CaZn2(AsO4)2·4H2O (Pc): theory against experiment

Volume
- calculated, DFT-r2SCAN: 10.85 Å³/atom
- experiment: 10.87 Å³/atom (diffraction)